Task: estimate the HSE06 result for Al2Cu2Te3Se (space group C2).
Answer: frequency of the highest optical mode at Γ calculated with the HSE06 hybrid functional, neglecting LO–TO splitting 345 cm^-1, IR intensity of the strongest mode (HSE06) 455 km/mol per formula unit, volume-normalised total infrared band strength at the HSE06 level 8.31 km/mol per Å³ and fraction of the total IR intensity in the strongest line (HSE06) 26 %

Q: What does HSE06 give for GaAl2P3 (space group Cc)?
A: The frequency of the highest optical mode at Γ calculated with the HSE06 hybrid functional, neglecting LO–TO splitting is 448 cm^-1, the IR intensity of the strongest mode (HSE06) is 730 km/mol per formula unit, the volume-normalised total infrared band strength at the HSE06 level is 22.14 km/mol per Å³, the fraction of the total IR intensity in the strongest line (HSE06) is 27 % and the position of the strongest IR peak (HSE06) is 442 cm^-1.

Q: What does HSE06 give for CoKO2 (space group P6_3/mmc)?
A: The frequency of the highest optical mode at Γ calculated with the HSE06 hybrid functional, neglecting LO–TO splitting is 657 cm^-1, the absolute Raman efficiency of the dominant line above 50 cm⁻¹ at the HSE06 level is 97.3 10⁻⁹ per cm and steradian, the HSE06-calculated total Raman efficiency S_tot for shifts above 50 cm⁻¹ without LO lines is 189.4 10⁻⁹ per cm and steradian and the strongest-peak-to-total Raman area ratio A_peak/A_total (HSE06) is 51 %.

Q: What does HSE06 give for Sn4Cu3CaO12 (space group Im-3)?
A: The frequency of the highest optical mode at Γ calculated with the HSE06 hybrid functional, neglecting LO–TO splitting is 707 cm^-1, the absolute Raman efficiency of the dominant line above 50 cm⁻¹ at the HSE06 level is 24.6 10⁻⁹ per cm and steradian, the HSE06-calculated total Raman efficiency S_tot for shifts above 50 cm⁻¹ without LO lines is 93.5 10⁻⁹ per cm and steradian and the strongest-peak-to-total Raman area ratio A_peak/A_total (HSE06) is 26 %.

Task: estimate the HSE06 result for AlVO4 (aluminum vanadate) (space group P-1).
Answer: frequency of the highest optical mode at Γ calculated with the HSE06 hybrid functional, neglecting LO–TO splitting 1089 cm^-1, IR intensity of the strongest mode (HSE06) 783 km/mol per formula unit, volume-normalised total infrared band strength at the HSE06 level 87.75 km/mol per Å³ and fraction of the total IR intensity in the strongest line (HSE06) 13 %

Q: What does HSE06 give for CeBa6O8 (space group Fm-3m)?
A: The frequency of the highest optical mode at Γ calculated with the HSE06 hybrid functional, neglecting LO–TO splitting is 529 cm^-1, the IR intensity of the strongest mode (HSE06) is 4137 km/mol per formula unit, the volume-normalised total infrared band strength at the HSE06 level is 34.15 km/mol per Å³, the fraction of the total IR intensity in the strongest line (HSE06) is 38 % and the position of the strongest IR peak (HSE06) is 133 cm^-1.

Task: estimate the HSE06+D3 result for PbSiO3 (lead metasilicate) (space group R-3).
Answer: frequency of the highest optical mode at Γ calculated with the HSE06 hybrid functional, neglecting LO–TO splitting 824 cm^-1, fraction of the total IR intensity in the strongest line (HSE06) 50 %, IR intensity of the strongest mode (HSE06) 2454 km/mol per formula unit, volume-normalised total infrared band strength at the HSE06 level 72.86 km/mol per Å³ and position of the strongest IR peak (HSE06) 595 cm^-1

Q: What does HSE06 give for CuNaK2F6 elpasolite?
A: The frequency of the highest optical mode at Γ calculated with the HSE06 hybrid functional, neglecting LO–TO splitting is 529 cm^-1, the IR intensity of the strongest mode (HSE06) is 954 km/mol per formula unit, the volume-normalised total infrared band strength at the HSE06 level is 12.13 km/mol per Å³, the fraction of the total IR intensity in the strongest line (HSE06) is 56 % and the position of the strongest IR peak (HSE06) is 495 cm^-1.

Task: estimate the HSE06 result for GdLiS2 (space group R-3m).
Answer: frequency of the highest optical mode at Γ calculated with the HSE06 hybrid functional, neglecting LO–TO splitting 285 cm^-1, absolute Raman efficiency of the dominant line above 50 cm⁻¹ at the HSE06 level 342.5 10⁻⁹ per cm and steradian, HSE06-calculated total Raman efficiency S_tot for shifts above 50 cm⁻¹ without LO lines 611.9 10⁻⁹ per cm and steradian and strongest-peak-to-total Raman area ratio A_peak/A_total (HSE06) 56 %

Task: estimate the HSE06 result for Bi5Sr8Cl (space group I-4).
Answer: frequency of the highest optical mode at Γ calculated with the HSE06 hybrid functional, neglecting LO–TO splitting 139 cm^-1, IR intensity of the strongest mode (HSE06) 487 km/mol per formula unit, volume-normalised total infrared band strength at the HSE06 level 4.66 km/mol per Å³, fraction of the total IR intensity in the strongest line (HSE06) 20 % and position of the strongest IR peak (HSE06) 109 cm^-1

Q: What does HSE06 give for Gd2O2Se (space group P-3m1)?
A: The frequency of the highest optical mode at Γ calculated with the HSE06 hybrid functional, neglecting LO–TO splitting is 444 cm^-1, the absolute Raman efficiency of the dominant line above 50 cm⁻¹ at the HSE06 level is 125.4 10⁻⁹ per cm and steradian, the HSE06-calculated total Raman efficiency S_tot for shifts above 50 cm⁻¹ without LO lines is 406.1 10⁻⁹ per cm and steradian and the strongest-peak-to-total Raman area ratio A_peak/A_total (HSE06) is 31 %.

Task: estimate the HSE06+D3 result for PtNa2Se2 (space group Cmc2_1).
Answer: frequency of the highest optical mode at Γ calculated with the HSE06 hybrid functional, neglecting LO–TO splitting 257 cm^-1, absolute Raman efficiency of the dominant line above 50 cm⁻¹ at the HSE06 level 601.5 10⁻⁹ per cm and steradian, strongest-peak-to-total Raman area ratio A_peak/A_total (HSE06) 21 % and HSE06-calculated total Raman efficiency S_tot for shifts above 50 cm⁻¹ without LO lines 2823.9 10⁻⁹ per cm and steradian

Q: What does HSE06 give for MnGa2O2F4 (space group P42/mnm)?
A: The frequency of the highest optical mode at Γ calculated with the HSE06 hybrid functional, neglecting LO–TO splitting is 757 cm^-1, the IR intensity of the strongest mode (HSE06) is 972 km/mol per formula unit, the volume-normalised total infrared band strength at the HSE06 level is 35.29 km/mol per Å³, the fraction of the total IR intensity in the strongest line (HSE06) is 27 % and the position of the strongest IR peak (HSE06) is 604 cm^-1.

Measurements on MnCuO2 (C2/m) find a highest zone-centre phonon of 688.7 cm⁻¹ (powder, Raman scattering).
Task: estimate the HSE06 result for monoclinic MnCuO2.
Answer: frequency of the highest optical mode at Γ calculated with the HSE06 hybrid functional, neglecting LO–TO splitting 711 cm^-1, IR intensity of the strongest mode (HSE06) 1202 km/mol per formula unit, volume-normalised total infrared band strength at the HSE06 level 47.26 km/mol per Å³, fraction of the total IR intensity in the strongest line (HSE06) 55 % and position of the strongest IR peak (HSE06) 513 cm^-1

Q: What does HSE06 give for Zn2OTe (space group I-42d)?
A: The frequency of the highest optical mode at Γ calculated with the HSE06 hybrid functional, neglecting LO–TO splitting is 419 cm^-1, the IR intensity of the strongest mode (HSE06) is 1019 km/mol per formula unit, the volume-normalised total infrared band strength at the HSE06 level is 31.29 km/mol per Å³, the fraction of the total IR intensity in the strongest line (HSE06) is 44 % and the position of the strongest IR peak (HSE06) is 376 cm^-1.

Task: estimate the HSE06 result for PbCl2-type thorium disulfide.
Answer: frequency of the highest optical mode at Γ calculated with the HSE06 hybrid functional, neglecting LO–TO splitting 339 cm^-1, absolute Raman efficiency of the dominant line above 50 cm⁻¹ at the HSE06 level 213.7 10⁻⁹ per cm and steradian, HSE06-calculated total Raman efficiency S_tot for shifts above 50 cm⁻¹ without LO lines 915.4 10⁻⁹ per cm and steradian, strongest-peak-to-total Raman area ratio A_peak/A_total (HSE06) 23 % and wavenumber of the most intense Raman band calculated with HSE06 216 cm^-1